According to vdW-DF-cx, indium(I) bromide in #63 has an average volume per atom of 31 A^3/atom. Experiment gives InBr (Cmcm) a volume of 32.67 Å³/atom (diffraction).

At the r²SCAN level, SrGeTeS in #31 shows an average volume per atom of 28 A^3/atom.

According to r²SCAN, In2AgLi in #216 has an average volume per atom of 20 A^3/atom.

According to r2SCAN+D4, Zr5Te2 in #139 has an average volume per atom of 25 A^3/atom.

According to r²SCAN, ZnLuGe in #194 has an average volume per atom of 19 A^3/atom.

At the r2SCAN+rVV10 level, AuTlTe in #194 shows an average volume per atom of 29 A^3/atom.

At the r²SCAN level, TiZnLi2O4 in #82 shows an average volume per atom of 11 A^3/atom.

According to GGA-PBEsol, Zn3Li4Ge in #115 has an average volume per atom of 14 A^3/atom.